HSE run on BeK₄P₂ (R3̄m) finished: calculated minimum direct band gap = 1.86 eV
HSE run on KVO₂(SO₄)·H₂O (P2₁/c) finished: calculated minimum direct band gap = 4.85 eV, density = 2.70 g cm⁻³, signed distance to the hull of all other phases (positive above) = 31 meV per atom
r2SCANh run on Zn₅SeS₄ (I4̄m2) finished: calculated minimum direct band gap = 3.07 eV, calculated band-gap energy (incl. SOC) = 3.00 eV, density = 4.39 g cm⁻³, signed distance to the hull of all other phases (positive above) = 6 meV per atom
HSE run on NiZnF₆ (R3̄) finished: calculated minimum direct band gap = 3.69 eV
HSE run on strontium trisulfide (Aea2) finished: calculated minimum direct band gap = 2.02 eV
HSE run on ZnCN2 (I-42d) finished: calculated minimum direct band gap = 5.30 eV
HSE run on vacancy-ordered double perovskite rubidium chloroplatinate finished: calculated minimum direct band gap = 3.43 eV, calculated band-gap energy (incl. SOC) = 3.29 eV, density = 3.68 g cm⁻³, signed distance to the hull of all other phases (positive above) = -165 meV per atom; vs measured: density = 3.94 g/cm³ (cubic, 291 K)
HSEsol run on Sc₂ZnSe₄ spinel finished: calculated minimum direct band gap = 0.88 eV, density = 4.82 g cm⁻³, signed distance to the hull of all other phases (positive above) = 14 meV per atom; vs measured: band gap = 1.35 eV (powder, diffuse reflectance)
HSE run on Pb₃CaSe₄ (Pm3̄m) finished: calculated minimum direct band gap = 0.72 eV, calculated band-gap energy (incl. SOC) = 0.14 eV
HSE06+D3 run on Pb₂Sb₂Te₄S (P3̄m1) finished: calculated minimum direct band gap = 0.41 eV, density = 7.47 g cm⁻³, signed distance to the hull of all other phases (positive above) = 15 meV per atom
HSE run on GaAlO3 (Pna21) finished: calculated minimum direct band gap = 5.52 eV; vs measured: GaAlO3 (alloy, R-3c): band gap = 6.45 eV (film, XPS energy-loss onset)
HSEsol run on ZnLi₂F₄ (Imma) finished: calculated minimum direct band gap = 7.46 eV, density = 3.63 g cm⁻³, signed distance to the hull of all other phases (positive above) = 9 meV per atom
HSE run on BaSb (P6̄2m) finished: calculated minimum direct band gap = 1.17 eV
HSE run on ScIn2S4 (C2/m) finished: calculated minimum direct band gap = 2.70 eV, calculated band-gap energy (incl. SOC) = 2.46 eV
HSE run on SnZnSrSe₄ (Ama2) finished: calculated minimum direct band gap = 2.69 eV, calculated band-gap energy (incl. SOC) = 2.58 eV; vs measured: SnZnSrSe4 (orthorhombic): band gap = 2.14 eV
HSE run on kieserite-type CoSeO₄·H₂O finished: calculated minimum direct band gap = 4.31 eV